First-principles data

Calculations on InBAsP (space group Pmn21) (-0.8% biaxial strain in the (001) plane) with PBEsol (remark: doubtful: the gap is so narrow that the bands may be crossed or inverted) yield a calculated band gap of 0.14 eV.

Calculations on Zn2Al2O5 (space group P63/mmc) with PBEsol yield a lattice constant a of 3.087 Å, a lattice constant c of 22.31 Å, a density of 4.774 g/cm³, a mean distance to the nearest neighbour of 1.915 Å, a shortest distance from Zn to its first shell of neighbours of 1.941 Å and a longest distance from Zn to its first shell of neighbours of 1.970 Å.

Calculations on Sr2CaF6 (strontium calcium fluoride) (space group Immm, no. 71) with PBEsol yield a lowest optical phonon at the zone centre (negative if imaginary) of 114.5 cm⁻¹ and a mean electronic relative permittivity of 2.302.

With PET-MAD-S 1.6 (machine-learned potential), we obtain for AuSn2 intermetallic (space group I4/mmm, no. 139) (-2.4% (001) biaxial strain) a volume of 23.1 Å³ per atom. Measurements on unstrained AuSn2 (Pbca) find a volume of 23.72 Å³/atom (diffraction).

With PBE, we obtain for Fe2Ni3Ag3 intermetallic (space group P4mm, no. 99) (remark: doubtful) a spin polarisation near the Fermi level of -74.40 %.

With PBEsol, we obtain for Hf3ZrO8 (hafnium zirconium oxide) (space group I-42m, no. 121) a lattice constant a of 5.036 Å, a lattice constant c of 10.29 Å, a density of 9.610 g/cm³, a mean distance to the nearest neighbour of 2.059 Å, a shortest distance from O to its first shell of neighbours of 2.054 Å and a longest distance from O to its first shell of neighbours of 2.582 Å.

Calculations on WMoN2 (tungsten molybdenum nitride) (space group P-3m1, no. 164) with PBE yield a density of states within about 0.2 eV of the Fermi level of 0.431 states/eV per atom and a mean Fermi velocity of 7.430 10⁵ m/s.

Calculations on LiCrS2 (lithium chromium sulfide) (space group C2/m, no. 12) (uniaxial [001] strain of +1%, laterally clamped) with MACE-MPA-0 (machine-learned potential) yield an energy relative to the unstrained cell of 0.552 meV/atom and a uniaxial stress, positive in tension of 1.087 GPa.